Calculated properties

compound; space group; case; experiment; theory; remark; result
ordered Hf0.25Zr0.25Ti0.5O2; No. 6; -; -; PBEsol; -; average volume per atom 11 Å^3/atom
CoPt; No. 221; -; -; revTPSS; without LO-TO splitting; top zone-centre optical mode 223 cm⁻¹
orthorhombic tridymite (SiO2); No. 20; +0.8% uniaxial strain along [100]; unstrained SiO2 (C2221): volume 15.08 Å³/atom (diffraction); non-SCC DFTB (tight binding); -; average volume per atom 14 Å^3/atom
NbWO4; Cmmm; at 6 GPa; -; PBE; -; "longest W–X distance (X = first-shell neighbor) 2.038 Å; (V − V0)/V0 -2.202 %"
BaHfNi4Al6; No. 191; +2.4% biaxial strain in the (0001) plane; -; SevenNet-0 (machine-learned potential); -; "total energy per atom referenced to zero strain 10.26 meV/atom; average in-plane stress (σxx + σyy)/2 (tensile > 0) 3.906 GPa"
L10 CoNi; -; at 15 GPa; -; r2SCAN; -; average volume per atom 10 Å^3/atom
CdCl2-type MgCl2; -; at 4 GPa; MgCl2 (R-3m) at ambient pressure: volume 21.88 Å³/atom (diffraction); r2SCAN+rVV10; -; average volume per atom 20 Å^3/atom
TiN; -; -; -; PBE; -; "density of states within about 0.2 eV of the Fermi energy 0.405 states/eV per atom; average electron speed at the Fermi level 7.293 10⁵ m/s"
LuAlTa2O8; No. 3; -; -; SevenNet-l3i5 (machine-learned potential); -; min. optical phonon freq. at Γ (imag. as negative) 94.26 cm⁻¹
orthorhombic perovskite BaTiO3; -; +3% uniaxial strain along [010]; BaTiO3 (perovskite): band gap 3.2 eV (approximate, undoped); GW (G0W0@PBE); -; computed band gap 4.4 eV
ordered Mg0.5Hg0.5F2; No. 65; +1.6% biaxial strain in the (100) plane, other dimensions held; -; PBE; -; "mean distance to the closest neighbouring atom 2.099 Å; smallest first-neighbour distance of magnesium 2.022 Å; longest Mg–X distance (X = first-shell neighbor) 2.097 Å"
ordered Ta0.5Nb0.5Co2; No. 216; -; -; MACE-MPA-0 (machine-learned potential); -; formation energy -0.2 eV per atom
ordered SnS0.375Se0.375Te0.25; No. 6; -3% uniaxial strain along [100]; -; rev-vdW-DF2; -; "total energy per atom referenced to zero strain 1.982 meV/atom; longitudinal stress in uniaxial tension (+) or compression (−) -0.766 GPa"
Y3BiO4Se2; No. 38; -0.5% biaxial strain in the (010) plane; -; PBEsol; -; average volume per atom 17 Å^3/atom
TaRu6N7; No. 148; -; -; PBEsol; -; "density 10.60 g/cm³; mean distance to the closest neighbouring atom 2.023 Å; lattice parameter along the a axis 7.416 Å; c-axis length 8.739 Å; mean distance d_avg of the 6 nearest atoms from the Ru site 2.187 Å"
Sr4CrMo2O12; No. 1; -; -; PBE+U; -; net magnetic moment μ 0.1 Bohr magnetons per atom
InSbCl3I3; No. 143; -; -; RPBE+D3; -; electron effective mass m* 0.78 m_0
CuVP2S6; C2; -; a = 5.946, b = 10.299, c = 6.687 Å (on the paper's own axes); rev-vdW-DF2; -; "density 3.244 g/cm³; mean distance to the closest neighbouring atom 2.129 Å; lattice parameter along the a axis 5.898 Å; cell parameter along the b axis 10.26 Å; c-axis length 6.543 Å; ∠(a, c) of the conventional cell 107.5 degrees"
ordered PtSe1.25Te0.75; No. 156; +2% uniaxial strain along [1-100]; -; PBE+D3(BJ); -; mean ε_trans -0.742 %
tetragonal PbTiO3; -; +3% uniaxial strain along [110], other dimensions held; -; PBE; -; "mean distance to the closest neighbouring atom 1.999 Å; smallest first-neighbour distance of titanium 1.737 Å; longest Ti–X distance (X = first-shell neighbor) 1.737 Å"
CdHg2Se3; No. 21; -; -; LDA; -; "density 7.446 g/cm³; mean distance to the closest neighbouring atom 2.619 Å; lattice parameter along the a axis 6.067 Å; cell parameter along the b axis 18.19 Å; c-axis length 6.065 Å; mean distance d_avg of the 4 nearest atoms from the Se site 2.627 Å"
ordered Ga0.75Al0.25P; No. 25; -3% uniaxial strain along [001], other dimensions held; -; HSE06@PBE; -; computed direct gap Eg,dir 2.062 eV
ordered CoCuAl0.5Ga0.5As; No. 6; +1.2% biaxial strain in the (100) plane; -; PBE; -; "density of states within about 0.2 eV of the Fermi energy 0.417 states/eV per atom; total energy per atom referenced to zero strain 1.680 meV/atom; average in-plane stress (σxx + σyy)/2 (tensile > 0) 1.685 GPa"
Pb2SbVO6; No. 38; +2.25% biaxial strain in the (100) plane; -; PBE; -; (100) out-of-plane strain -0.873 %
La2ScTiO6; No. 6; -; -; r2SCAN; -; net magnetic moment μ 0.1 Bohr magnetons per atom
W4CoNi; No. 166; at 3 GPa; -; PBEsol; -; average volume per atom 15 Å^3/atom
VSe2; -; two-dimensional crystal; -; PBEsol; -; density of states within about 0.2 eV of the Fermi energy 0.843 states/eV per atom
SnGeSi4O12; C2; -1.6% biaxial strain in the (001) plane; -; PBEsol; -; computed band gap 3.7 eV
AlB3P4; No. 25; -; -; rev-vdW-DF2; -; "density 2.200 g/cm³; mean distance to the closest neighbouring atom 1.903 Å; lattice parameter along the a axis 3.332 Å; cell parameter along the b axis 6.943 Å; c-axis length 11.96 Å; mean distance between the P site and its first-shell neighbors 1.880 Å"
Zr3W3Sb2; R32; -; -; PET-MAD-S 1.6 (machine-learned potential); -; bulk modulus K 151 GPa
Ruddlesden-Popper Sr2SnO4; No. 139; -; Sr2SnO4 (Cmce): optical gap 4.6 eV (roughly, at an unstated temperature, by optical absorption); B3LYP; -; computed direct gap Eg,dir 5.272 eV
SiSn; P-6m2; -; -; SCAN; -; computed direct gap Eg,dir 0.348 eV